DFT results

crystal; space group; case; functional; theoretical band gap E_g [eV]; measured
BaAlO3; Pm-3m; on the lattice of BaInO3; r2SCAN; 0.00; -
CsGaTe2; Ama2; sheared by +1.5% between the [100] and [001] axes; PBEsol; 1.25; -
HgZn5S4Te2; R3; -; vdW-DF-cx; 0.78; -
CsHgGaF6; P312; -; SCAN0; 6.23; -
CaMgSb; I4/mmm; -; BEEF-vdW; 0.00; -
Ni2AgCu2In; P3m1; -; r2SCAN; 0.00; -
Rh2Ni4In7Sn; Pm; in the Rh2Pt4In7Sn lattice; HSE06; 0.00; -
Na4LiI5; R-3m; ε_biax = +1% in the (11-20) plane; BLYP; 3.92; -
SrAg3Ga; I4mm; -; r2SCAN; 0.00; -
PdAg2F5; C2/m; -; HSE06; 0.00; -
Cu4Zn2SnGeSe8; C2; under an applied pressure of 1.5 GPa; HSE06; 1.08; -
PbSrPBr; R3m; in the BaSrPBr lattice; HSE06; 1.71; -
Hf3Pt2NiAl3; P-62m; -; PBEsol; 0.00; -
C6H3I2NSe3; P-1; -1.5% uniaxial strain along [010]; HSE06+D3; 0.96; -
Ga3Al2As5; I-4m2; uniaxially strained by +3% along [100], zero transverse strain; TPSS; 0.73; Al0.40Ga0.60As (alloy, F-43m): band gap = 1.92 eV (film, 296 K, band-edge photoluminescence peak energy, composition by AES)
C18H8N4O2; C2/m; +1% uniaxial strain along [100]; DD-PBE0; 3.73; -
B2 RhAl; Pm-3m; +2% biaxial strain in the (110) plane; AM05; 0.00; -
Y4SeTe5; C2/m; +2.4% (010) biaxial strain, out-of-plane dimension fixed; SG4; 0.00; -
AgGaTe2; I-42d; +0.5% biaxial strain in the (001) plane; r2SCAN0; 2.00; unstrained AgGaTe2 (chalcopyrite, I-42d): band gap = 1.31 eV (300 K, direct)
BaAl4S7; C2/c; -; HSE06; 3.89; -
MnCuZn6; P4/mmm; +3% biaxial strain in the (001) plane; OFR2; 0.00; -
ScNaSnS4; Imma; in the ScAgSnS4 lattice; HSE06; 1.57; -
MgGeO3; P2_1/m; uniaxial [010] strain of +1.5%; r2SCAN+D3(BJ); 3.71; unstrained MgGeO3 (Pbca): optical gap = 5.68 eV (polycrystal, 295 K, diffuse reflectance)
VPtS2Se2; Pm; -; HSE06+D3(BJ); 0.00; -
WIr8; I4/mmm; -; HSE12s; 0.00; -
La2Te2S; R-3m; -; HSE06+D3; 1.70; -
MoRh3Al2; P4/mmm; uniaxially strained by +1.5% along [001], zero transverse strain; HSE06; 0.00; -
Ba2HfOS3; Immm; +1% (001) biaxial strain, out-of-plane dimension fixed; HSE06; 2.66; -
TiPdAu6; C2/m; -; HSE06; 0.00; -
In3VO7; R3m; ε_biax = -1% in the (0001) plane; PBEsol; 2.61; -
CrSn2; P6222; -1.5% biaxial strain in the (0001) plane; r2SCAN+SOC; 0.00; -
Y3Fe2B2N3; I4/mmm; spins ferromagnetic; HSE06; 0.00; -